Within PBEsol+DMFT, cubic Sn3MnO [Pm-3m, cubic] is found to have a largest lasting moment of a d shell in the paramagnet of 3.894 μB and a largest instantaneous moment of a d shell of 3.958 μB. Within DFT-LDA, tetragonal TaW2Ga [P4/mmm, tetragonal] (on the lattice of TaV2Ga) is found to have a density of states within about 0.2 eV of the Fermi level of 0.739 states/eV per atom and a mean Fermi velocity of 3.790 10⁵ m/s. CdSiO3 [Ibam] (on the lattice of ZnSiO3) was studied in GW (G₀W₀@r²SCAN), where its calculated band gap equals 4.75 eV. Experimentally, unstrained CdSiO3 (P21/c) has a band gap of 5.1 eV (powder, 10 K, synchrotron UV-VUV luminescence excitation edge). cubic Ba2AuAs [Fm-3m, cubic] (on the lattice of Ba2AuSb) was studied in HISS+SOC (remark: without LO-TO splitting), where its highest zone-center phonon frequency equals 80 cm⁻¹. Y3LuB4 [Cm] (+0.8% biaxial strain in the (001) plane) was studied in GGA-PBEsol, where its calculated band gap equals 0.00 eV. monoclinic GaAl4Sb5 [Cm, monoclinic] was studied in OFR2, where its formation energy equals -0.21 eV per atom. cubic AuInSn [F-43m, cubic] was studied in r²SCAN, where its volume equals 24.4 Å³ per atom. Hg3Se2Te [Imm2] was studied in GGA-PBEsol, where its formation energy equals -0.18 eV per atom. LaInSi2 [P-3m1] (-4.5% biaxial strain in the (11-20) plane) was studied in AM05, where its calculated band gap equals 0.00 eV. monoclinic AgTaO3 [C2/m, monoclinic] was studied in r²SCAN, where its static dielectric constant equals 16.2. In experiments on AgTaO3 (R3c), the static permittivity is 150 (powder, dielectric measurement at 1 MHz). Within MGGAC, trigonal AgLi2LaP2 [P-3m1, trigonal] is found to have a hole mass (harmonic mean over directions) of 0.486 m_e. orthorhombic HfNb2C [Cmmm, orthorhombic] was studied in HSE, where its density of states within about 0.2 eV of the Fermi level equals 0.397 states/eV per atom and its mean Fermi velocity equals 4.719 10⁵ m/s.